formula; symmetry; case; theory; remark; result; measured
TaW; Cmmm, no. 65; -1.2% biaxial strain parallel to (100); DFT-PBEsol; -; calculated band gap 0.00 eV; -
In8Se5S3; P3m1; -; MACE-MPA-0+D3(BJ) (machine-learned potential); -; volume 29.0 Å³ per atom; -
B2S2Te; I41md, no. 109; -; DFT-PBE; -; bulk modulus 67 GPa; -
m-B3Ni4; -; +1% biaxial strain parallel to (100); vdW-DF-C09; -; volume 8.5 Å³ per atom; unstrained B3Ni4 (C2/c): volume = 8.52 Å³/atom (diffraction)
Al2Ge2Se5; P-3m1, no. 164; -; r2SCAN+rVV10; doubtful; density of states within about 0.2 eV of the Fermi level 0.033 states/eV per atom; -
HfNbN2; P4/mmm; -; DFT-PBE; doubtful; mean Fermi velocity 8.134 10⁵ m/s; -
Al4As3P; R3m, no. 160; +3% biaxial strain parallel to (0001); PET-MAD-S 1.6 (machine-learned potential); -; "energy relative to the unstrained cell 19.57 meV/atom; mean in-plane stress, positive in tension 4.446 GPa"; -
HfTeO4; Cmmm; -; mBJ; doubtful; mean electron effective mass 0.54 electron masses; -
AlAuLu2Se5; P3m1, no. 156; -; DFT (LDA); doubtful: it includes the strain energy of another functional's geometry; formation energy -1.03 eV per atom; -
hexagonal La2O2S; -; -0.75% biaxial strain parallel to (0001); DFT-PBE; -; "lowest optical phonon at the zone centre (negative if imaginary) 100.6 cm⁻¹; mean electronic relative permittivity 5.253"; unstrained La2O2S (P-3m1): electronic permittivity = 4.67
Sc2BiAlO6; R3; -; DFT-HSE06; -; calculated smallest direct gap 4.145 eV; -
AlNPSb; P3m1, no. 156; -; r2SCAN+D3(BJ); doubtful; density of states within about 0.2 eV of the Fermi level 0.048 states/eV per atom; -
MgHg3Ge2Se8; C2; -; DFT-PBE; doubtful; hole mass (harmonic mean over directions) 0.239 m_e; -
WMo3Se8; Pmm2; -; DFT (LDA); doubtful: it includes the strain energy of another functional's geometry; formation energy -0.69 eV per atom; -
Ag2La; P6/mmm, no. 191; -; DFT (LDA); -; lowest optical phonon at the zone centre (negative if imaginary) 76.20 cm⁻¹; -
AgLaPb5; P4/mmm, no. 123; +0.75% biaxial strain parallel to (001); PET-OMAD-S (machine-learned potential); -; volume 29.1 Å³ per atom; -